When V3MoN4 in P-6m2 is calculated with r²SCAN, the volume is 8.9 Å³/atom. We ran LDA on gold silver fluoride (AuAgF6) in No. 149 and found that its volume is 13.5 Å³/atom. We ran HSE on YLuZnIn in I-4m2 and found that its volume is 24.2 Å³/atom. We ran HISS on titanium tungsten niobium carbide (TiW2NbC4) in No. 25 and found that its volume is 10.2 Å³/atom. When full-Heusler TiPd2Sn is calculated with LDA, the volume is 15.9 Å³/atom. We ran rVV10 on MnNiPdS6 in P312 (remark: not the ground state; doubtful: it relaxed to a cell whose proportions differ from the given one's by over 8%) and found that its volume is 17.6 Å³/atom. Experimentally, unstrained NbRu2Al (Fm-3m) has a volume of 14.43 Å³/atom (diffraction). When L21 NbRu2Al (biaxially strained by +0.5% in the (001) plane) is calculated with GGA-PBEsol, the volume is 14.5 Å³/atom. When Sn3Ge8Pb in No. 156 (biaxially strained by -0.75% in the (11-20) plane) is calculated with MACE-MPA-0 (machine-learned potential), the volume is 27.4 Å³/atom. We ran CHGNet 0.3.0 (machine-learned potential) on niobium vanadium boride (NbVB8) in No. 12 (at p = 12 GPa) and found that its volume is 8.0 Å³/atom. We ran GGA-PBEsol on TaW3C2N2 in No. 156 and found that its volume is 10.3 Å³/atom. We ran BEEF-vdW on Ag2WS4 (silver tungsten sulfide) in No. 121 (remark: doubtful: it relaxed to a cell whose proportions differ from the given one's by over 8%) and found that its volume is 28.1 Å³/atom. Experimentally, Te (P3121) at ambient pressure has a volume of 34.00 Å³/atom (diffraction). We ran LDA on Te (tellurium) in No. 148 (at p = 1.5 GPa) and found that its volume is 30.6 Å³/atom. We ran SevenNet-l3i5 (machine-learned potential) on intermetallic ZrMoCo4 in No. 216 and found that its volume is 12.9 Å³/atom. When Cu2MgSnSSe3 in Cm is calculated with GGA-PBEsol, the volume is 22.7 Å³/atom. We ran r²SCAN+rVV10 on barium strontium manganese oxide (Ba2SrMn2O8) in No. 166 (biaxially strained by +0.75% in the (0001) plane) and found that its volume is 15.0 Å³/atom. When lanthanum scandium tantalum oxide (LaScTa2O8) in No. 5 is calculated with MACE-MPA-0 (machine-learned potential), the volume is 12.8 Å³/atom. We ran r²SCAN on yttrium indium fluoride (YInF6) in No. 225 and found that its volume is 19.1 Å³/atom. When calcium cobalt oxide (Ca3CoO6) in No. 12 is calculated with r²SCAN+rVV10, the volume is 12.0 Å³/atom. When intermetallic WMoSn in No. 139 (biaxially strained by -0.5% in the (001) plane) is calculated with HSE12s, the volume is 18.3 Å³/atom. In experiments on SrNb2O6 (P21/c), the volume is 13.18 Å³/atom (diffraction). We ran r²SCAN on SrNb2O6 (strontium metaniobate) in No. 162 and found that its volume is 14.4 Å³/atom. Experiment gives unstrained LuVO4 (I41/amd) a volume of 12.80 Å³/atom (298 K, diffraction). When scheelite-type LuVO4 in I41/a (+2.4% biaxial strain in the (110) plane) is calculated with r²SCAN-L, the volume is 11.7 Å³/atom. We ran HSE on MgHgTe2 in Cm and found that its volume is 34.5 Å³/atom. We ran HSE on Ga2PAs in No. 26 and found that its volume is 21.6 Å³/atom. When intermetallic Ca2Pd3Cu in No. 166 is calculated with GGA-PBEsol, the volume is 17.8 Å³/atom. When CuGaSn in F-43m is calculated with r²SCAN, the volume is 18.9 Å³/atom. We ran MS2 on RuPt2Zn in I-4m2 and found that its volume is 14.1 Å³/atom. We ran PBEsol+D3(BJ) on magnesium zinc nitride (Mg2ZnN2) in No. 139 and found that its volume is 11.5 Å³/atom. When AuPSe4 in No. 2 is calculated with PET-OMat-S+D3(BJ) (machine-learned potential), the volume is 27.0 Å³/atom. We ran PET-OMat-S (machine-learned potential) on BaCdSn2Se4 in C2/m and found that its volume is 30.2 Å³/atom. We ran WC on Si3C in No. 156 (at p = 10 GPa) and found that its volume is 13.3 Å³/atom. When MgCdSSe in No. 160 (biaxially strained by -2.25% in the (0001) plane) is calculated with PBEsol+D3, the volume is 24.0 Å³/atom. When gold iridium selenide (AuIrSe2) in No. 166 is calculated with N12, the volume is 22.0 Å³/atom.